DFT results

* PdAu3Zn4 (P4/mmm): r2SCAN V/N 15.2 Å3/atom
* ordered BiPTe₂I₀.₅Br₁.₅ (Cm, monoclinic): r2SCAN+D3(BJ) V/N 32.7 Å3/atom
* ordered Sr₀.₂₅Ca₀.₇₅RuP (I4mm, tetragonal): HSE06 computed bandgap 0.00 eV
* rock-salt CsF (Fm-3m): vdW-DF2 effective mass of electrons 0.41 m_0
* CdSiPAs (I2₁2₁2₁, orthorhombic): PBEsol computed bandgap 1.11 eV
* alpha′-Ag3In (Pm-3m), -0.5% uniaxial strain along [111]: LAK computed bandgap 0.00 eV
* Mo3Al2 (P4/mbm): r2SCAN density of states within about 0.2 eV of the Fermi energy 0.750 states/eV per atom
* Hf₂Zr₂N₃ (I4/mmm, tetragonal): r2SCAN+rVV10 density of states within about 0.2 eV of the Fermi energy 0.442 states/eV per atom
* ordered Cd₀.₅Hg₀.₅Se₀.₅Te₀.₅ (Pm, monoclinic), +1.6% uniaxial strain parallel to [001]: r2SCAN strain energy 0.998 meV atom⁻¹, σ (uniaxial, tension positive) 0.620 GPa
* NaTlSe2 (R3m): PBEsol (remark: without LO-TO splitting) maximum zone-center phonon frequency (no LO-TO splitting) 164 cm-1
* V₂TaC₂ (C2/c, monoclinic): r2SCAN+SOC V/N 11.1 Å3/atom
* CaPtAs₂O₈ (C2/m, monoclinic): HSE06 computed direct gap Eg,dir 3.514 eV
* In₁₀PN (P2/m, monoclinic), keeping the Y₁₀PN lattice: PBEsol (remark: without LO-TO splitting) maximum zone-center phonon frequency (no LO-TO splitting) 308 cm-1
* ordered Hf₁.₅Ti₀.₅CSi (P3m1, trigonal): PBEsol (remark: without LO-TO splitting) maximum zone-center phonon frequency (no LO-TO splitting) 611 cm-1
* CsKLuInCl₆ (R3, rhombohedral): PBE0 computed bandgap 5.11 eV
* YCo₂GeAs (Fmm2, orthorhombic): r2SCAN+rVV10 density of states within about 0.4 eV of the Fermi energy 0.495 states/eV per atom, near-EF spin polarization -0.10 %, largest local spin magnetic moment μ_spin 0.861 Bohr magnetons
* Al₃GaN₂PAs (Cm, monoclinic): r2SCAN V/N 15.4 Å3/atom
* BiNbO₄ (bismuth orthoniobate) (C2/c, monoclinic), +2% biaxial strain parallel to (001): HSE06 V/N 13.4 Å3/atom [experiment: unstrained BiNbO4 (P-1): volume 13.55 Å³/atom (diffraction)]
* ordered LiMg₀.₅Hg₀.₅N (R3m, rhombohedral): PBEsol c44 71.33 GPa, Poisson's ratio (Voigt–Reuss–Hill average) 0.283, polycrystalline longitudinal sound velocity 4.983 km/s, S-wave velocity of the polycrystalline material 2.740 km/s, ΘD (elastic) 401.1 K
* Sn2GeSi (Pmm2), -2.25% uniaxial strain along [010]: PBEsol density of states within about 0.2 eV of the Fermi energy 0.077 states/eV per atom, strain energy 3.835 meV atom⁻¹, σ (uniaxial, tension positive) -1.946 GPa
* HfAuAl (F-43m): MS2 heat of formation -0.53 eV/atom
* CdPbF₆ (R-3, rhombohedral), -1.5% biaxial strain parallel to (0001): PET-MAD-S 1.6 (machine-learned potential) (remark: without LO-TO splitting) maximum zone-center phonon frequency (no LO-TO splitting) 544 cm-1
* Ba₂CoAl (R3m, rhombohedral), keeping the Ba₂CoGa lattice: r2SCAN computed bandgap 0.00 eV
* WMo2Se2Te4 (P3m1), -2% biaxial strain in the (0001) plane: r2SCAN+rVV10 strain energy 11.29 meV atom⁻¹, average in-plane stress (tensile positive) -3.792 GPa
* ordered Mg₀.₂₅Zn₀.₇₅Te₀.₅S₀.₂₅Se₀.₂₅ (Amm2, orthorhombic): SevenNet-l3i5 (machine-learned potential) Voigt–Reuss–Hill shear modulus 19.14 GPa, polycrystalline Young's modulus (Hill) 50.93 GPa, highest zone-center phonon frequency of the computed cell 330.4 cm-1, enthalpy of mixing ΔH_mix from the Amm2 end members MgZn₃S₃Se and MgZn₃Te₃Se 1.761 meV atom⁻¹, Poisson's ratio (Voigt–Reuss–Hill average) 0.330, polycrystalline longitudinal sound velocity 4.057 km/s
* PtPd₅ (P-6m2, hexagonal), keeping the PtAg₅ lattice: SCAN density of states within about 0.2 eV of the Fermi energy 2.366 states/eV per atom
* infinite-layer LaNiO₂, -3% biaxial strain parallel to (100): PBEsol density of states within about 0.2 eV of the Fermi energy 0.317 states/eV per atom, ⟨vF⟩ 4.807 10⁵ m/s, largest local spin magnetic moment μ_spin 0.000 Bohr magnetons, strain energy 23.33 meV atom⁻¹, average in-plane stress (tensile positive) -10.71 GPa
* LaAgMo₂O₈ (silver lanthanum double molybdate) (I-4, tetragonal), under 20 GPa pressure: RS-DDH+SOC computed direct gap Eg,dir 3.325 eV
* 1T-palladium ditelluride: PBEsol+DMFT maximum PM-phase persistent d-shell moment 0.023 Bohr magnetons, largest instantaneous d-shell moment m_inst 0.816 Bohr magnetons, QP mass enhancement 1.018
* SnGePb6 (P3m1): LDA lowest optical-branch frequency at the BZ center (negative for an imaginary mode) 15.81 cm-1
* Ca₂CuZn₆ (P-3m1, trigonal): PBEsol V/N 17.4 Å3/atom
* FeCoNiZnN (Pmmm, orthorhombic): PET-OMat-S (machine-learned potential) (remark: doubtful: the cell and its end members may not have kept one structure) enthalpy of mixing ΔH_mix from the P4/mmm end members Fe₂NiZnN and Co₂NiZnN 6.425 meV atom⁻¹